First-principles data

Task: estimate the DFT-PBEsol result for orthorhombic Li2CrO4 [#63].
Answer: lattice constant a 5.663 Å, lattice constant b 8.437 Å and lattice constant c 6.237 Å

Q: What does PET-MAD-S 1.6+D3(BJ) (machine-learned potential) give for monoclinic YSc2Al2N5 [#12]?
A: The formation energy is -1.80 eV per atom.

Task: estimate the r2SCAN+SOC result for tetragonal In2SbAs [#122].
Answer: density of states within about 0.4 eV of the Fermi level 0.411 states/eV per atom

Q: What does PBE+D3(BJ) give for alpha-quartz SiO2 (0001) (9.1 Å film)?
A: The electron affinity is 4.65 eV.
In the lab, SiO2 (amorphous) shows an electron affinity of 0.9 eV (300 K, approximate).

Q: What does MACE-MPA-0 (machine-learned potential) give for a neutral N vacancy (next to 4 Al) in GaAl2N3 [Cmc21] (24-atom cell, from the pure elements)?
A: The formation energy is 5.59 eV.

Q: What does DFT-PBEsol give for Co on the Fe site (site 3 of 3) in rhombohedral InFe3O6 [#146] (1 in 12) (remark: doubtful)?
A: The substitution energy is 0.69 eV.

Task: estimate the DFT (LDA) result for monoclinic CaC2-II (010) (8.2 Å film).
Answer: electron affinity 3.37 eV

Task: estimate the DFT-PBE result for tetragonal Co2NiSi6 [#139].
Answer: lattice constant a 3.797 Å, lattice constant c 16.13 Å, density 4.927 g/cm³, mean distance to the nearest neighbour 2.312 Å and shortest distance between two atoms 2.300 Å

Q: What does rev-vdW-DF2 give for a sheet of Sb2Se2Te [R3m] (2 layers) (remark: doubtful)?
A: The electron affinity is 5.35 eV.

Task: estimate the DFT-PBE result for a neutral Ba-on-Sr antisite in BaSrIn2O5 [Cc] (36-atom cell).
Answer: mean outward shift of the defect site's first shell of neighbours 0.082 Å and largest shift of a host atom 0.202 Å

Q: What does DFT (LDA) give for Pb on the Mg site in trigonal Au3Mg2 [#164] (25% Pb)?
A: The density of states within about 0.4 eV of the Fermi level is 0.332 states/eV per atom.

Q: What does DFT-PBEsol give for zinc-blende SiGe (110) (11.8 Å film, hydrogen-capped)?
A: The ionization potential is 4.43 eV.

Task: estimate the rVV10 result for CuPt-ordered InAlP2 (11-20) [#160] (4.0 Å film).
Answer: calculated band gap 2.02 eV
In experiments on Al0.5In0.5P (alloy, F-43m), the smallest direct gap is 2.69 eV (film, 5 K).

Task: estimate the DFT-PBEsol result for vanadium on the Zr site (next to 4 S and 4 Se) in a sheet of ZrSeS2 (1 in 8) (remark: doubtful).
Answer: electron affinity 4.84 eV

Q: What does SevenNet-l3i5 (machine-learned potential) give for orthorhombic Ba2Si3Ge (010) [#44] (7.1 Å film)?
A: The surface energy is 0.49 J/m².

Task: estimate the DFT (LDA) result for a sheet of MoO3-II [P21/m] (2 layers).
Answer: ionization potential 8.39 eV
When MoO3 (Pnma) is measured, the ionisation energy is 9.5 eV.

Q: What does DFT-PBEsol give for neutral B at an interstitial site in hexagonal La5Bi3 [#193] (32-atom cell, La-rich) (remark: doubtful: it includes the strain energy of another functional's geometry)?
A: The formation energy is 0.19 eV.

Q: What does PBE+D3(BJ) give for a sheet of rhombohedral CdSnS3 [#160] (3 layers)?
A: The cleavage energy is 0.47 J/m².

Q: What does AM05 give for zinc-blende ZnS?
A: The volume is 19.7 Å³ per atom.
When ZnS (F-43m) is measured, the volume is 19.09 Å³/atom (diffraction).

Task: estimate the DFT (LDA) result for Se on the As site (site 6 of 7) in triclinic Ga4Al3As7 [#1] (1 in 14).
Answer: lattice constant a 4.016 Å, lattice constant b 6.910 Å, lattice constant c 11.94 Å, mean distance from the doped site to its 4 nearest neighbours 2.535 Å and change in volume per atom 0.892 %

Q: What does RPBE give for the (001) surface of Mo [Im-3m] (9.4 Å film)?
A: The density of states within about 0.2 eV of the Fermi level is 0.930 states/eV per atom.

Q: What does DFT-PBEsol give for trigonal GaAlN2 [#156] (under +0.5% of biaxial strain in the (0001) plane)?
A: The lattice constant a is 3.162 Å and the lattice constant c is 5.083 Å.

Q: What does DFT-PBEsol give for orthorhombic SnS (110) [#62] (3.8 Å film)?
A: The surface energy is 0.30 J/m².

Task: estimate the DFT (LDA) result for full-Heusler MnNi2Al (110) (6.1 Å film) (remark: doubtful: it includes the strain energy of another functional's geometry).
Answer: surface energy 2.39 J/m²